First-principles data

LAK run on NiCoFePd (Pmmm, orthorhombic), at a pressure of 3 GPa (remark: doubtful: the run may have ended in a false, metastable or unconverged electronic or spin state) finished: net spin moment = 0.55 μB/atom; vs observed: Fe0.25Co0.25Ni0.25Pd0.25 (alloy, Fm-3m) at ambient pressure: saturation moment per atom = 1.458 μB (50 K, isothermal magnetization curve)
HSE06 run on beta-Co, -3% strain along [001], no Poisson relaxation finished: net spin moment = 1.82 μB/atom; vs observed: unstrained Co (fcc, Fm-3m): saturation moment per atom = 1.7 μB (approximate value)
r2SCAN run on NiGeO3 (R-3, rhombohedral) finished: net spin moment = 0.00 μB/atom
WC run on NiPdBa2Sb2 (P-6m2, hexagonal) finished: net spin moment = 0.00 μB/atom